Calculated properties

crystal	space group	case	lab value	method	remark	result
orthorhombic Fe3Ba2NaO6	Fmmm	-	-	PBE+U	-	unit cell dimension a 8.713 Å; unit cell dimension b 11.70 Å; lattice constant c 14.71 Å
tetragonal IrZrSr2O6	P4/mmm	-	-	SevenNet-0 (machine-learned potential)	-	minimum optical phonon frequency ω_min at the Γ point (imaginary modes negative) -66.54 cm^-1
monoclinic ZrCrAgS4	P2/m	in the AgCrZrSe4 lattice	-	GGA-PBEsol	-	largest local spin magnetic moment μ_spin 2.914 μ_B
tetragonal Al3Ni9C	P4/mmm	-	-	AM05	-	electronic DOS in a window of about ±0.4 eV centered on the Fermi energy 0.649 states/eV per atom
tetragonal GeBi2S2Te2	I-4m2	under an applied pressure of 4 GPa	-	GGA-PBE	-	volume change -7.330 %
orthorhombic Ti2HfBa3O9	Cmmm	-	-	MACE-MPA-0+D3(BJ) (machine-learned potential)	-	average volume per atom 13.5 Å³/atom
tetragonal MnNb2P	I-4	-	-	GGA-PBE	-	average volume per atom 14.8 Å³/atom
monoclinic PdPt3GeSi3	Pm	+1% [010] uniaxial strain	-	GGA-PBE	-	electronic DOS in a window of about ±0.2 eV centered on the Fermi energy 0.248 states/eV per atom
CrW3CN3	P3m1	-	-	GGA-PBE	-	electronic DOS in a window of about ±0.2 eV centered on the Fermi energy 0.484 states/eV per atom
trigonal ordered In1.5Ga1.5N2As	P3m1	-	-	GGA-PBEsol	-	average volume per atom 16.9 Å³/atom
willemite-II silicon nitride	-	-	Si3N4 (P63/m): highest zone-centre phonon 1047 cm⁻¹ (Raman)	GGA-PBEsol	without LO-TO splitting	highest optical phonon frequency at Γ 921 cm^-1
tetragonal ZnInCdPt	P4mm	-	-	GGA-PBEsol	-	electronic DOS in a window of about ±0.2 eV centered on the Fermi energy 0.247 states/eV per atom; average v_F 10.21 10⁵ m/s
InSbSe2Te	R3m	-	-	PET-MAD-S 1.6+D3(BJ) (machine-learned potential)	-	minimum optical phonon frequency ω_min at the Γ point (imaginary modes negative) 44.04 cm^-1
1T-platinum disulfide	-	in the PtSe2 lattice	unstrained PtS2 (P-3m1): band gap 0.95 eV (layer-type structure)	HSE	-	theoretical energy gap 0.66 eV
2H-silicon	-	-0.5% [1-100] uniaxial strain	-	GGA-PBEsol	-	minimum optical phonon frequency ω_min at the Γ point (imaginary modes negative) 94.06 cm^-1
Sr2ZrNbO6	Pmm2	-	-	MACE-MPA-0 (machine-learned potential)	-	formation energy -3.12 eV per atom
trigonal Al2V8C3N3	P3m1	-	-	PET-OMat-S (machine-learned potential)	-	average volume per atom 10.4 Å³/atom
β-tetraphosphorus pentasulfide	-	+3.6% shear, axes [100] and [010]	-	r2SCAN+D3(BJ)	-	theoretical energy gap 2.51 eV
monoclinic CoIrGeSi	P2_1	(001)-plane biaxial strain: +1.5%	-	GGA-PBE	-	E(ε) − E(0) 4.155 meV atom⁻¹; mean biaxial stress (tension positive) 3.407 GPa
orthorhombic Ni4CoSi10	Immm	(100)-plane biaxial strain: -2%	-	GGA-PBEsol	-	electronic DOS in a window of about ±0.4 eV centered on the Fermi energy 0.212 states/eV per atom; E(ε) − E(0) 9.089 meV atom⁻¹; mean biaxial stress (tension positive) -5.884 GPa
tetragonal Co3Rh3Ti2	P-4m2	-	-	CHGNet 0.3.0 (machine-learned potential)	-	average volume per atom 13.2 Å³/atom
hexagonal ordered Mo0.5W0.5N	P-6m2	-	-	SCAN	-	electronic DOS in a window of about ±0.2 eV centered on the Fermi energy 0.511 states/eV per atom; average v_F 6.644 10⁵ m/s
4H-silicon carbide	-	(10-10)-plane biaxial strain: +1%	unstrained SiC (cubic, F-43m): smallest direct gap 6.0 eV (300 K)	GW (G0W0@PBEsol)	-	theoretical E_g^dir 4.249 eV
InGa2Al2As5	R3m	-	-	GGA-PBE	-	formation energy -0.38 eV per atom